Computed values

Compound & Space group & System & experiment & Functional & Remark & Result \\
\hline
Ba2TiSnO6 & Amm2 & uniaxial strain ε = +0.8% along [100] & - & PBEsol & without LO-TO splitting & maximum zone-center phonon frequency (no LO-TO splitting) 669 cm^-1 \\
Cd4SSeTe2 & Pm & - & - & HSE06 & - & computed minimum direct band gap 1.034 eV \\
MgZnW2O8 & P2 & - & - & PBE & - & volume per atom 11 Å³/atom \\
LiAlPCl & R3m & at the lattice parameters of LiAlPBr & - & LDA & - & computed electronic band gap 0.0 eV \\
Y2Al3BN6 & P3m1 & - & - & HSE06 & - & computed minimum direct band gap 2.970 eV \\
Ca2VN3 & C2/c & at a pressure of 4 GPa & Ca2VN3 (C2/c): a = 5.595, b = 10.41, c = 11.622 Å (powder, 293 K, diffraction, on the paper's own axes) & PBEsol & - & a 5.450 angstrom; lattice constant b 10.21 angstrom; lattice constant c 11.40 angstrom; density 3.628 g/cm^3; average nearest-neighbor distance 1.970 angstrom; minimum first-shell distance around N 1.733 angstrom \\
Zr2AlBiTe2 & P-4m2 & - & - & MACE-MPA-0 (machine-learned potential) & - & isotropic shear modulus μ (Hill approximation) 50.05 GPa; polycrystalline Young's modulus (Hill) 124.0 GPa; elastic constant C11 123.8 GPa; elastic constant C12 69.93 GPa; elastic constant C13 46.77 GPa; elastic constant C33 139.4 GPa \\
MgNi3B2 & P6422 & - & - & PBE & - & largest local magnetic moment (spin contribution) 0.000 Bohr magnetons \\
GaBO3 & R-3c & on the lattice of AlBO3 & - & PBEsol & - & average nearest-neighbor distance 1.478 angstrom; average distance from the Ga site to its 6 nearest neighbors 1.935 angstrom \\
Cr3SnO8 & C2/m & - & - & LDA & - & net magnetic moment μ 0.5 Bohr magnetons per atom \\
Hf6VSiC4 & P-6m2 & - & - & r²SCAN & - & density 11.26 g/cm^3; average nearest-neighbor distance 2.366 angstrom; a 3.264 angstrom; lattice constant c 19.15 angstrom; mean first-shell distance ⟨R⟩ for the Hf site 2.290 angstrom \\
K2NaAsCl6 & Fm-3m & at a pressure of 2 GPa & - & HSE06@PBE & - & computed electronic band gap 4.0 eV \\
La2CCl & R-3m & - & volume 23.54 Å³/atom (diffraction) & SevenNet-l3i5 (machine-learned potential) & - & volume per atom 24 Å³/atom \\
SnGe3Si2N8 & Pm & (001) plane strained biaxially by +1.6%, remaining dimensions unchanged & - & HSE06@PBE & - & computed minimum direct band gap 3.387 eV \\
In3AlN4 & C2/m & - & - & WC & doubtful: it includes the strain energy of another functional's geometry & E_form -0.3 eV atom⁻¹ \\
Ag3Cl2Br & I4/mmm & - & - & PBEsol & - & elastic constant C13 44.25 GPa; elastic constant C33 82.81 GPa; elastic constant C44 5.25 GPa; Poisson's ratio (Voigt–Reuss–Hill average) 0.424; polycrystalline longitudinal sound velocity 3.287 km s⁻¹; aggregate shear-wave velocity VS 1.194 km s⁻¹ \\
Tm2Co6Ga3 & R-3c & - & - & PBE & - & a 7.542 angstrom; lattice constant c 20.06 angstrom \\
CsLiTeO4 & I-4 & - & - & LDA & - & volume per atom 19 Å³/atom \\
NiAs-type BaO & P63/mmc & - & BaO (Fm-3m): refractive index 1.98 (at 589 nm, made by fusion); BaO (rocksalt, Fm-3m): electronic permittivity 3.83 & PBEsol & - & minimum optical phonon frequency ω_min at the Γ point (imaginary modes negative) 81.78 cm^-1; average ε∞ 4.663; n_avg (long-wavelength limit, mean over directions) 2.159; signed birefringence (nε − nω) 0.060 \\
HfV2TiSi8 & Cm & at the lattice parameters of HfZr2TiSi8 & - & r2SCAN+rVV10 & - & DOS near EF (about ±0.4 eV) 0.484 states/eV per atom \\
MnPtGeSi & P21 & - & - & PBEsol & - & E_form -0.3 eV atom⁻¹ \\
Fe6Co6PtNi & P4mm & (100) in-plane biaxial strain of +1% & - & PBE & - & DOS near EF (about ±0.4 eV) 0.857 states/eV per atom; spin polarization around the Fermi energy -60.00 %; largest local magnetic moment (spin contribution) 2.808 Bohr magnetons; strain energy 1.462 meV per atom; avg. in-plane stress (+ = tension) 1.970 GPa \\
GeSi3C3Sn & Pm & (010) plane strained biaxially by -2.4%, remaining dimensions unchanged & - & WC & - & DOS near EF (about ±0.2 eV) 0.072 states/eV per atom \\
HfTi3Si4 & Pmn21 & - & - & LDA & - & a 3.626 angstrom; lattice constant b 12.99 angstrom; lattice constant c 4.994 angstrom; density 6.132 g/cm^3; average nearest-neighbor distance 2.472 angstrom; minimum first-shell distance around Si 2.387 angstrom \\